formula & space group & theory & result & experiment \\
\hline
calcium magnesium tin telluride (Ca3MgSnTe5) & R-3m & r2SCAN+rVV10 & average volume per atom 30.8 Å³ per atom & - \\
PdSn4Te4 & P-43m & r2SCAN+rVV10 & mass density 6.70 g/cm3; energy relative to competing phases 119 meV per atom; cohesive energy 3.37 eV atom⁻¹; DOS at the Fermi level 0.07 per eV per atom & - \\
GaTeI & P21/c & HSE06 hybrid DFT & computed smallest valence-to-conduction band separation at the same k-point 2.53 eV & - \\
CaAl2O4 & P21/m & r2SCAN meta-GGA & formation energy -3.33 eV atom⁻¹ & CaAl2O4 (P21/c): formation enthalpy -2320 kJ/mol (298 K, thermochemical tables) \\